## LuScMn2Ru2Si2Ge2 (C222), superlattice, 1/1 stacking
MACE-MPA-0 (machine-learned potential) results
atomic volume: 16.2 A^3/atom

## Cs2TeSeS4 (P1)
HSE06 results
atomic volume: 35.5 A^3/atom

## BaPtGaSnGe (Amm2), 2 + 2 superlattice
PBEsol results
atomic volume: 22.9 A^3/atom

## chalcopyrite CuGaSe2 (I-42d)
r2SCAN results
atomic volume: 21.8 A^3/atom
measured: volume 21.76 Å³/atom (293 K, diffraction)